Compound & Space group & Theory & Cell volume per atom [Å3/atom] & expt. \\
\hline
ZnGeAs2 & P-42c & HSE06 hybrid DFT & 22.8 & ZnGeAs2 (I-42d): volume = 22.40 Å³/atom (diffraction) \\
CaMgTe$_{2}$O$_{6}$ & P2$_{1}$/c & r2SCAN meta-GGA & 13.6 & - \\
TaZrN$_{3}$ & R-3 & r2SCAN meta-GGA & 12.2 & - \\
MoLuO$_{3}$ & Pnma & r2SCAN+U & 12.0 & - \\
Zn3In2As2Se2S & Imm2 & r2SCAN meta-GGA & 24.3 & - \\
V$_{2}$BN & Cmcm & r2SCAN meta-GGA & 8.8 & - \\
ordered In$_{0.05}$Ga$_{0.9}$Al$_{0.05}$N & Pmm2 & r2SCAN meta-GGA & 11.5 & - \\
AgLiTe & F-43m & r2SCAN+rVV10 & 23.5 & - \\
InTlO$_{2}$ & R-3m & r2SCAN+rVV10 & 15.2 & - \\
K3CuO3 & P-1 & r2SCAN+U & 17.0 & - \\
BiCs$_{4}$Sb$_{3}$ & P2$_{1}$ & r2SCAN meta-GGA & 49.2 & - \\
zinc-blende SnC & F-43m & HSE06 hybrid DFT & 15.9 & - \\
ordered Sr$_{0.5}$Ca$_{0.5}$O & P4/mmm & r2SCAN meta-GGA & 15.6 & - \\
GaScSi & Cmcm & GGA-PBEsol & 17.0 & - \\
Ni$_{2}$CoFe & Cmcm & r2SCAN meta-GGA & 10.8 & - \\
BaTeF$_{6}$ & Cm & r2SCAN meta-GGA & 15.6 & BaTeF6 (Fdd2): volume = 16.11 Å³/atom (diffraction) \\